DFT results

DFT (PBEsol) run on B₃NPAs (P3m1) finished: density = 4.056 g/cm³, mean distance to the nearest neighbour = 1.790 Å, lattice constant a = 3.090 Å, lattice constant c = 7.543 Å, mean distance from the B site to its first shell of neighbours = 1.869 Å
DFT (PBE) run on low-temperature lithium orthoarsenate finished: density = 3.058 g/cm³, mean distance to the nearest neighbour = 1.817 Å, lattice constant a = 6.335 Å, lattice constant b = 5.446 Å, lattice constant c = 5.029 Å, mean distance from the As site to its 4 nearest neighbours = 1.727 Å; vs observed: density 3.07 g/cm³ (orthorhombic, 288 K), a = 6.276 Å (powder X-ray diffraction, on the paper's own axes)
DFT (PBEsol) run on dinickel germanide (Ni₂Ge) (Pnma) finished: density = 9.183 g/cm³, mean distance to the nearest neighbour = 2.361 Å, lattice constant a = 5.039 Å, lattice constant b = 3.794 Å, lattice constant c = 7.189 Å, mean distance from the Ni site to its 13 nearest neighbours = 2.584 Å
DFT (PBEsol) run on TiAg (P4/nmm) finished: density = 7.895 g/cm³, mean distance to the nearest neighbour = 2.750 Å, lattice constant a = 3.227 Å, lattice constant c = 6.291 Å, mean distance from the Ag site to its 9 nearest neighbours = 2.814 Å; vs observed: a = 4.11 Å (tP4)
DFT (PBEsol) run on wurtzite carborundum finished: density = 3.197 g/cm³, mean distance to the nearest neighbour = 1.888 Å, lattice constant a = 3.083 Å, lattice constant c = 5.060 Å, mean distance from the C site to its 4 nearest neighbours = 1.891 Å; vs observed: density 3.2 g/cm³ (2H wurtzite, single crystal, X-ray density, X-ray diffraction), a = 3.082, c = 5.039 Å (α, hexagonal)
r2SCAN meta-GGA run on Ba₂ZrPbO₆ (P4/mmm) finished: density = 7.272 g/cm³, mean distance to the nearest neighbour = 2.282 Å, lattice constant a = 4.250 Å, lattice constant c = 8.460 Å, mean distance from the Zr site to its 4 nearest neighbours = 2.098 Å
DFT (PBE) run on hafnium(IV) silicate (HfSiO₄) (F4̄3m), -0.75% (001) biaxial strain finished: density = 3.219 g/cm³, mean distance to the nearest neighbour = 1.682 Å, shortest distance from Hf to its first shell of neighbours = 1.934 Å, longest distance from Hf to its first shell of neighbours = 1.934 Å, strain normal to the (001) plane = 1.148 %; vs observed: unstrained HfSiO4 (phase not stated): density 6.97 g/cm³
r2SCAN+D3(BJ) run on TiReS₂Te₂ (P3m1) finished: density = 6.877 g/cm³, mean distance to the nearest neighbour = 2.519 Å, lattice constant a = 3.477 Å, lattice constant c = 12.76 Å, mean distance from the Re site to its 6 nearest neighbours = 2.547 Å